Calculated properties

Formula  Space group  Case  Theory  Remark  Result  observed
NiNb7S16  P2/m  (010) surface  r2SCAN+rVV10  -  surface energy 0.19 J/m2  -
Zr2N2Po  P21/m  temperature: 300  scattering in proportion to the density of states in r2SCAN with spin-orbit coupling  -  Seebeck coefficient without doping at 300 K, with scattering in proportion to the density of states 404 μV/K  -
Hf3TaC4  Pm-3m  -  r²SCAN  -  formation energy -1.01 eV/atom  -
Li8Cd4InSn2SbTe16  Pm  interstitial Ag  r2SCAN+rVV10  with one Li atom pushed out of its site  volume that one added Ag atom takes up 7.3 Å³  -
TlAsTeO6  Imma  -  r²SCAN  -  shear modulus 100 GPa; Young's modulus 244 GPa  -
MgTiNi2Sb2  I-42d  -  HSE  -  formation energy -0.67 eV/atom  -
Ba4Pb2CuTi4TaNb2O22(001) surface  P4/mmm  on: cation  r²SCAN  -  adsorption energy of H2O on a metal or metalloid ion -0.91 eV; adsorption energy of NH3 on a metal or metalloid ion -1.17 eV; adsorption energy of H2O on a metal or metalloid ion less that of NH3 0.26 eV  -
TaCo3  R-3m  -  r²SCAN  -  net magnetic moment 0.47 μB/atom  -
tellurium dioxide  C2/c  -  r2SCAN+rVV10  -  volume 14.7 Å³/atom  TeO2 (P41212): volume = 14.70 Å³/atom (diffraction)
Ca5V3O13  P-6  -  r2SCAN+rVV10  -  formation energy -3.07 eV/atom  -
CdBeS2  I-42d  -  r²SCAN  -  net magnetic moment 0.00 μB/atom  -
Hf4Ge5Se5  I4mm  -  r2SCAN+rVV10  -  density 8.84 g/cm³; cohesive energy 5.23 eV/atom; states at Fermi level 0.136 per eV per atom  -
ordered Hg2TiTe1.5S0.5  P3m1  spin-restricted  r²SCAN  -  formation energy -0.57 eV/atom  -
SrB4O7  Pmn21  -  r²SCAN  -  shear modulus 131 GPa; Young's modulus 310 GPa  -
barium tantalum oxynitride  Cmc21  -  r2SCAN+rVV10  -  calculated band gap 1.03 eV  BaTaO2N (perovskite, Pm-3m): optical gap = 1.9 eV (powder, 298 K, diffuse reflectance onset)
ordered CdSiAs0.5P1.5(001) surface  C2  -  r²SCAN  -  surface energy 0.85 J/m2  -
Ni7Ga  Fm-3m  -  r²SCAN  -  volume 10.8 Å³/atom  -
LiLa3CdO6  R-3c  -  r2SCAN0  -  calculated band gap 5.52 eV  -
CdSiN2  Pna21  start: HSE06  G0W0 from HSE06 (with r2SCAN's spin-orbit coupling added)  -  least direct gap by G0W0 from HSE06 with spin-orbit coupling 3.97 eV; excess of the least direct gap over the band gap by G0W0 from HSE06 with spin-orbit coupling 0.56 eV  -
NbPt7B  P4/mcc  (001) surface  r2SCAN+rVV10  -  surface energy 1.76 J/m2  -
TiPt2Zn(010) surface  Pmmn  -  r²SCAN  -  surface energy 1.63 J/m2  -
Ba4ZnO5  Imm2  -  r²SCAN  -  calculated band gap 1.70 eV  -
LiMgScTeO6  R3  -  HSE  -  calculated band gap 5.45 eV  -
Ba23PbMo8O48  P-1  -  r2SCANh  -  formation energy -2.73 eV/atom  -
Li2TaAl5  P4/mmm  -  r²SCAN  -  volume 16.0 Å³/atom  -
GaTi15O32  C2  -  r²SCAN  the magnetic order is undecided  net magnetic moment 0.02 μB/atom  -
SiP2O7  P63/m  -  G0W0 from r2SCAN  -  calculated band gap by G0W0 10.15 eV  -
rutile manganese dioxide(110) surface  -  -  r2SCAN+rVV10  -  semilocal electron affinity 6.67 eV; semilocal ionisation energy 7.70 eV  MnO2 (β, P42/mnm): electron affinity = 5.29 eV (pyrolytic, n-type, high vacuum after heat treatment)
Li2HfAl  F-43m  -  r²SCAN  -  volume 17.5 Å³/atom  -
CsSc3Th2S6  P-3m1  -  r²SCAN  -  volume 22.1 Å³/atom  -
NaLi2Ti8Ga9  P4/nmm  -  r2SCAN+rVV10  -  net magnetic moment 0.00 μB/atom  -
Cr3SbO6  P2/c  -  r2SCAN+U  -  formation energy -2.13 eV/atom  -